Calculated properties

1. ordered Ge0.2Si0.8C [P3m1]: DFT (PBEsol) (remark: doubtful: it includes the strain energy of another functional's geometry) enthalpy of formation -0.12 eV atom⁻¹
2. ordered Hf0.25Ti0.75Si [P21/m], P21/m order with 30% unlike pairs: PET-MAD-S 1.6 (machine-learned potential) enthalpy of formation -0.81 eV atom⁻¹
3. cubic Ba2BiSbO6: r2SCAN meta-GGA atomic volume 15.8 A^3/atom [measured: volume = 15.79 Å³/atom (diffraction)]
4. Bi-V: DFT (PBE) (remark: doubtful) average v_F 13.72 10⁵ m/s
5. Pt3Bi2Se2 [I213]: DFT (PBE) mean density of states in a window of roughly ±0.4 eV centred on E_F 0.276 states/eV per atom
6. ScLuAl2O6 [I-42m]: DFT (PBE) hole effective mass m_h* harmonically averaged over directions 1.142 m₀
7. Ba4MgZnAs4 [I222], -1.5% biaxial strain in the (001) plane: DFT (PBE) (remark: doubtful) hole effective mass m_h* harmonically averaged over directions 0.486 m₀
8. Ge5Si [P-3m1], -3% biaxial strain in the (0001) plane, other dimensions held: DFT (PBEsol) (remark: without LO-TO splitting) ω_max(Γ) 416 1/cm